1. InYAuAg (space group F-43m, #216): mBEEF atomic volume 20.8 Å³/atom
2. ordered CdPbP₁.₅Sb₀.₅ (space group C2, #5), in the unit cell of Cd₂Sn₂P₃Sb: GGA-PBEsol (remark: without LO-TO splitting) highest-frequency Γ mode without LO–TO splitting 316 1/cm
3. SnIn₂Te₄ (space group R-3m, #166): r2SCAN+rVV10 volumetric mass density 6.452 g/cc, mean nearest-neighbour distance 2.970 Å, length of lattice vector a 4.299 Å, c-axis lattice parameter 41.42 Å, average In-site bond length (6 nearest neighbors) 3.030 Å
4. LaFe₂Ga₂ (space group I4/mmm, #139): WC (remark: doubtful: it includes the strain energy of another functional's geometry) formation energy -0.23 eV atom⁻¹
5. CrAlS₃ (space group Cmc2₁, #36): r²SCAN magnetic moment 0.60 Bohr magnetons per atom
6. ordered Hg₀.₂₅Zn₀.₅Cd₀.₂₅S₀.₂₅Se₀.₇₅ (space group Cm, #8), (001) biaxial strain, ε = +0.75%: r²SCAN strain energy 0.659 meV atom⁻¹, mean in-plane stress σ_∥ (positive = tensile) 0.562 GPa
7. Mg₄Cd₂TeSe₅ (space group P1, #1): LDA formation energy -0.93 eV atom⁻¹
8. D03 Fe3Ga (space group Fm-3m), at 2 GPa: r²SCAN magnetic moment 1.91 Bohr magnetons per atom
9. GaAl3 (space group Cmmm): SCAN+rVV10 formation energy 0.00 eV atom⁻¹
10. ordered InAs₀.₈₇₅Sb₀.₁₂₅ (space group P-4m2, #115): r²SCAN (remark: without LO-TO splitting) highest-frequency Γ mode without LO–TO splitting 219 1/cm
11. Ca3Cu2Zn2P4 (space group P-3m1), -1.5% uniaxial strain along [0001]: r2SCAN+rVV10 atomic volume 18.2 Å³/atom [experimental value: unstrained Ca3Cu2Zn2P4 (P-3m1): volume = 18.71 Å³/atom (diffraction)]
12. Rb₂ZrF₄Cl₂ (space group C2/m, #12): r²SCAN (remark: without LO-TO splitting) highest-frequency Γ mode without LO–TO splitting 557 1/cm
13. LiSbTe₂ (space group P4mm, #99): HSE (remark: doubtful: the gap is so narrow that the bands may be crossed or inverted) computed E_g^dir 0.145 eV
14. Zr₂PtPdSi₂ (space group P-6m2, #187): HSE computed bandgap 0.00 eV
15. ordered Al₀.₅Ga₁.₅STe₂ (space group P1, #1): r²SCAN volumetric mass density 4.586 g/cc, mean nearest-neighbour distance 2.390 Å, length of lattice vector a 7.010 Å, length of lattice vector b 7.012 Å, c-axis lattice parameter 7.203 Å, mean Al NN distance 2.199 Å
16. BeZnSe₂ (space group R-3m, #166): SG4 lowest zone-center optical phonon frequency (negative if imaginary) -36.49 1/cm